{"formula": "NpRh₂Ge₂", "sg": "I4/mmm", "case": "+3% uniaxial strain along [001]", "xc": "PBEsol", "cell volume per atom [Å³ per atom]": 17.3}
{"formula": "Co", "sg": "Fm3̄m", "xc": "PBEsol+SOC", "magnetic moment [μ_B/atom]": 1.62, "measured": "saturation moment per atom = 1.75 μB (fcc, 0 K)"}
{"formula": "orthorhombic FeB₄", "case": "+1% uniaxial strain along [010]", "xc": "MACE-MPA-0 (machine-learned potential)", "cell volume per atom [Å³ per atom]": 7.1, "measured": "unstrained FeB4 (Pnnm): volume = 7.28 Å³/atom (diffraction)"}
{"formula": "CaNa₂I₄", "sg": "C2/m", "xc": "PBEsol", "remark": "doubtful", "hole effective mass m_h* harmonically averaged over directions [m0]": 0.946}
{"formula": "Sc₃Ag₃VTe₈", "sg": "R3̄m", "xc": "PBEsol", "volumetric mass density [g/cc]": 6.449, "nearest-neighbor distance averaged over all atoms [Å]": 2.842, "a-axis lattice constant [Å]": 7.978, "c-axis length [Å]": 21.44, "mean first-shell distance at the Te site [Å]": 2.896}
{"formula": "Si₂C₃", "sg": "Imma", "xc": "HISS", "density of states within about 0.2 eV of the Fermi energy [states/eV per atom]": 0.142}
{"formula": "Ba3Sr3Ir3Al2Ga", "sg": "Cm", "case": "+1.6% uniaxial strain along [010], other dimensions held", "xc": "r²SCAN+D3(BJ)-ATM+SOC", "density of states within about 0.4 eV of the Fermi energy [states/eV per atom]": 0.771}
{"formula": "C₃H₆N₈O₆", "sg": "P1̄", "xc": "TASK", "remark": "doubtful", "hole effective mass m_h* harmonically averaged over directions [m0]": 5.811}
{"formula": "BiTe₂I₄", "sg": "P1̄", "xc": "PET-OMat-S+D3(BJ) (machine-learned potential)", "cell volume per atom [Å³ per atom]": 41.7}
{"formula": "chalcopyrite CdSnP₂", "sg": "I4̄2d", "case": "+3.6% shear strain between [110] and [001]", "xc": "HSE06", "theoretical E_gap [eV]": 1.11, "measured": "unstrained CdSnP2 (I-42d): band gap = 1.16 eV (300 K, reflectance spectra)"}
{"formula": "Ga₂Al₄P₅As", "sg": "P3m1", "case": "-3% biaxial strain in the (0001) plane", "xc": "DD-RSH-CAM", "lowest photon energy hν with α ≥ 10 μm⁻¹ [eV]": 3.897, "reflectance at 589 nm [%]": 24.59, "RI at 589 nm": 2.967, "589 nm extinction coefficient": 0.000, "RI at 193 nm": 2.230, "193 nm extinction coefficient": 3.117}
{"formula": "V₄N", "sg": "Pm3̄m", "case": "-0.5% biaxial strain in the (110) plane", "xc": "HSE06", "cell volume per atom [Å³ per atom]": 11.9}
{"formula": "Ta₂Cu", "sg": "Fmmm", "xc": "OFR2", "density of states within about 0.2 eV of the Fermi energy [states/eV per atom]": 0.738, "average Fermi velocity [10⁵ m/s]": 4.699}
{"formula": "CaZn₂O₃", "sg": "Immm", "xc": "r²SCAN", "transverse sound velocity v_t of the polycrystalline aggregate [km/s]": 3.273, "Debye temperature from elastic constants [K]": 483.8}
{"formula": "FeCoIn", "sg": "P3m1", "xc": "PBEsol", "formation energy per atom [eV/atom]": 0.15}
{"formula": "Co₂AlSi", "sg": "Fm3̄m", "case": "spins alternating (001) planes", "xc": "HSEsol", "theoretical E_gap [eV]": 0.00}